First-principles data

* face-centered cubic palladium, at a pressure of 1.5 GPa: GGA-PBEsol V/N 14.5 Å³ per atom; vs measured: Pd (Fm-3m) at ambient pressure: volume 14.71 Å³/atom (diffraction)
* LaNbO4 (lanthanum niobate) [Cmmm, orthorhombic]: mBJ hole conductivity effective mass (directional harmonic mean) 1.488 m₀
* MgPb2TeO6 [P4/mmm], P4/mmm order with 67% unlike pairs: GGA-PBE calculated density 8.183 g cm⁻³, mean NN distance 2.140 angstrom
* O3-sodium cobalt oxide: MACE-MPA-0+D3(BJ) (machine-learned potential) lowest zone-centre optic mode frequency (negative when imaginary) 175.3 cm-1
* VSi [F-43m]: GGA-PBEsol (remark: doubtful: it includes the strain energy of another functional's geometry) relative energy E_rel (reference: Cmmm structure) 1495 meV atom⁻¹
* LiBiO3 (lithium bismuthate) [R-3c, rhombohedral]: HSE06+D3(BJ) theoretical bandgap energy 1.71 eV; vs measured: LiBiO3 (Pccn): optical gap 1.8 eV (diffuse reflectance)
* Sr3MgPtO6 [R-3c], -1.6% uniaxial strain along [1-100]: PET-MAD-S 1.6 (machine-learned potential) energy difference ΔE with respect to the unstrained lattice 1.837 meV atom⁻¹, tension-positive uniaxial stress -2.703 GPa
* ordered Ga0.125Al0.875N [P3m1, trigonal], at a pressure of 1.5 GPa: GGA-PBE relative volume variation -0.768 %
* zinc-blende CdS [F-43m], +1% biaxial strain in the (001) plane: Stillinger-Weber (force field) V/N 25.2 Å³ per atom; vs measured: unstrained CdS (F-43m): volume 24.81 Å³/atom (diffraction)
* Pb8S7Se [P2/m]: HSE theoretical lowest direct band-gap energy E_dir 0.889 eV
* VCr2As2I2 [C2/m, monoclinic], (001) biaxial strain, ε = -1%: GGA-PBEsol DOS near EF (about ±0.2 eV) 0.440 states/eV per atom, spin polarization ratio near the Fermi energy 33.68 %, maximum spin magnetic moment on a single atom 2.893 Bohr magnetons, energy difference ΔE with respect to the unstrained lattice 1.223 meV atom⁻¹, average in-plane stress (tensile positive) -0.843 GPa
* GaIn2N2As [Imm2, orthorhombic]: PET-OMAD-S+D3(BJ) (machine-learned potential) V/N 17.0 Å³ per atom
* Co3Ir [P-6m2, hexagonal], (0001) biaxial strain, ε = -1%: GGA-PBEsol DOS near EF (about ±0.2 eV) 1.217 states/eV per atom, ⟨vF⟩ 2.681 10⁵ m/s, spin polarization ratio near the Fermi energy -3.50 %, maximum spin magnetic moment on a single atom 1.655 Bohr magnetons, energy difference ΔE with respect to the unstrained lattice 4.411 meV atom⁻¹, average in-plane stress (tensile positive) -6.199 GPa
* CrK7Sb4 [Pmn2_1, orthorhombic]: GGA-PBE magnetization M 0.08 μ_B/atom
* Si4Ge2CSn [P3m1, trigonal], ordered P3m1 structure with 8% unlike-atom pairs: GGA-PBE V/N 20.2 Å³ per atom
* InGa2N3 [I-4m2]: GGA-PBEsol V/N 12.6 Å³ per atom